First-principles data

Calculations on BaYFe2O5 in Pmma with HSE06 yield a cell volume per atom of 12.9 Å³/atom. Experimentally, it has a volume of 12.96 Å³/atom (diffraction).

With r2SCAN, we obtain for tetragonal silver copper indium sulfide AgCuIn2S4 in I-4, tetragonal an enthalpy of formation of -0.60 eV/atom.

Calculations on orthorhombic Cd3SeS2 in Fdd2, orthorhombic with HSE06 yield a calculated minimum direct energy gap of 1.89 eV.

Calculations on Cu2BeGeTe4 in I-42m with HSE06 (remark: without spin-orbit coupling) yield a calculated band gap of 0.21 eV.

With r2SCAN, we obtain for the (001) face of Ruddlesden–Popper Ba3Zr2O7 an E_ads (NH3, metal/metalloid ion site) of -0.56 eV.

With r2SCAN, we obtain for the (110) face of half-Heusler MgCuSb a r2SCAN-calculated energy of nondissociative adsorption of NH3 of -1.00 eV.

With r2SCAN, we obtain for orthorhombic Ti2BN in Cmcm, orthorhombic a shear modulus of elasticity of 164 GPa and a modulus of elasticity of 400 GPa.

Calculations on monoclinic cesium erbium telluride Cs3ErTe3 in C2/m, monoclinic with r2SCAN yield an enthalpy of formation of -1.45 eV/atom.

With r2SCAN, we obtain for triclinic palladium sulfide Pd13S2 in P-1, triclinic a compression modulus of 148 GPa.

Calculations on SrCaGe in Pnma (temperature: 300, doping: 20) with r2SCAN yield a Fermi surface complexity factor at room temperature for an electron concentration of 10²⁰ cm⁻³ of 1.1, an n-type power factor anisotropy at room temperature (best-axis peak over worst-axis value at the same doping) of 4.9, a complexity factor Nv*K* at a hole doping level of 10²⁰ cm⁻³ and T = 300 K of 3.2 and a thermoelectric power factor (PF) anisotropy ratio, best/worst axis, with hole doping optimised for the best axis (T = 300 K) of 14.7.

With r2SCAN+rVV10, we obtain for trigonal scandium carbide Sc4C in P-3m1, trigonal (remark: the magnetic order is undecided) a net magnetic moment μ of 0.28 μB per atom.

Calculations on rhombohedral titanium tantalum carbide Ti2Ta2C3 in R-3m, rhombohedral (face: (0 1 2)) with r2SCAN yield a ⟨γ⟩_Wulff of 2.22 J m-2, a Wulff area fraction of the main facet family of 91.7 %, an equilibrium crystal shape (ECS) flatness of 1, a degree of elongation of the equilibrium particle shape of 1.06, a sphericity of the equilibrium crystal shape of 0.82 and a nanoparticle formation energy (size 5 nm) of -0.653 eV/atom.

Calculations on Ni2TiSn in Fm-3m with PBEsol yield a shear modulus of elasticity of 42 GPa and a modulus of elasticity of 116 GPa.

With r2SCAN, we obtain for Heusler Ni2MnGe in Fm-3m a degree of elongation of the equilibrium particle shape of 1, an equilibrium crystal shape (ECS) flatness of 1, a ⟨γ⟩_Wulff of 1.392 J m-2 and a nanoparticle formation energy (size 5 nm) of -0.150 eV/atom.

With B3LYP, we obtain for cubic scandium aluminum phosphide ScAl26P27 in F-43m, cubic a net magnetic moment μ of 0.00 μB per atom.

Calculations on hexagonal intermetallic SmAuCd in P-62m, hexagonal with r2SCAN yield a lowest energy change on exchanging the positions of two dissimilar atoms of 0.48 eV.

Calculations on Ni2TiO4 in Fd-3m with r2SCAN+U yield a mass per unit volume of 5.23 g/cm3 and an energy above the convex hull of competing phases of 3 meV atom⁻¹.

Calculations on tetragonal intermetallic Y2RuAg in P4/mmm, tetragonal with r2SCAN yield an enthalpy of formation of -0.40 eV/atom.

With r2SCAN+U, we obtain for monoclinic BaMn2Si2O7 in C2/c, monoclinic a compression modulus of 67 GPa.

With r2SCAN, we obtain for monoclinic yttrium scandium nitride YSc5N6 in C2/m, monoclinic a mass per unit volume of 4.61 g/cm3, an energy above the convex hull of competing phases of 39 meV atom⁻¹ and a cohesion energy of 6.51 eV/atom.

With r2SCAN+rVV10, we obtain for orthorhombic zirconium copper germanide Zr2CuGe4 in Cmcm, orthorhombic a compression modulus of 126 GPa.

With r2SCAN, we obtain for the (120) face of triclinic yttrium palladium aluminum oxide Y16PdAl15O48 in P-1, triclinic an E_surf of 1.61 J m-2.

Calculations on interstitial carbon in hexagonal intermetallic Sr4Pd5Zn3 in P-6m2, hexagonal with r2SCAN yield a total magnetic moment of the cell with one extra C atom relative to the pristine cell of 0.00 μB.

Calculations on orthorhombic vanadium tungsten oxide V3W2O12 in Pbcn, orthorhombic with r2SCAN yield a maximum atomic magnetic moment μ_max of 0.52 μB, a μ_0M_s of 0.13 T and an energetic preference for ferromagnetism over the lowest-lying alternative ordering of 7 meV per magnetic atom.

With r2SCAN+rVV10, we obtain for interstitial copper in rhombohedral ordered MgTe0.5Se0.5 in R3m, rhombohedral (remark: may include the filling of a band) a binding energy (BE) of one additional Cu atom of -2.25 eV.

Calculations on monoclinic rubidium tin telluride Rb2Sn2Te3 in P21/c, monoclinic with r2SCANh yield a calculated band gap of 1.84 eV.

Calculations on monoclinic Cu2InBSe4 in C2, monoclinic (nonmagnetic calculation) with r2SCAN yield a calculated band gap of 0.74 eV.

With r2SCAN, we obtain for Ba3Nd4O9 in Cc a shear modulus of elasticity of 43 GPa and a modulus of elasticity of 112 GPa.

With r2SCAN+U, we obtain for La2NiO4 in Cmce an enthalpy of formation of -3.04 eV/atom.

Calculations on orthorhombic strontium lanthanum silver sulfide SrLaAgS3 in Pnma, orthorhombic with r2SCAN yield a r2SCAN electronic dielectric constant of 6.27.

With HSE06, as a correction to r2SCAN+rVV10, we obtain for the (110) face of orthorhombic calcium aluminum antimonide Ca5Al2Sb6 in Pbam, orthorhombic (remark: about 0.6 eV less on a face of like energy) an ionization energy (HSE06) of 4.72 eV and a hybrid-functional (HSE06) electron affinity at the most stable facet of 4.12 eV.

Calculations on interstitial carbon in orthorhombic strontium rhodium oxide Sr2RhO3 in Immm, orthorhombic with r2SCAN yield a relaxation volume of one C interstitial of 18.9 Å³ and a total magnetic moment of the cell with one extra C atom relative to the pristine cell of 2.89 μB.